4H-ZnSe (space group P63mc); Stillinger-Weber (force field); volume 22.8 Å^3/atom [lab value: ZnSe (F-43m): volume 22.76 Å³/atom (diffraction)]